DFT-PBEsol gives zinc-blende GaSb (space group F-43m) (remark: doubtful) a crystal density of 5.562 g/cc. In the lab, it shows a density of 5.6137 g/cm³ (single crystal, 298 K). SevenNet-0 (machine-learned potential) predicts that Zr3Au4 (space group R-3) has a C44 of 16.64 GPa, a VRH Poisson's ratio of 0.439, a speed of sound (longitudinal, polycrystalline) of 3.593 km s⁻¹, a transverse sound velocity vt of the polycrystalline aggregate of 1.184 km s⁻¹ and a Debye temperature derived from elastic moduli of 147.7 K. PET-OMat-S (machine-learned potential) gives body-centered cubic Na an average volume per atom of 36.9 Å^3/atom. Experimentally, it has a volume of 37.71 Å³/atom (5 K, diffraction). MACE-MPA-0 (machine-learned potential) gives Ba4HfZr3O12 (space group Im-3m) a bulk modulus B of 152 GPa.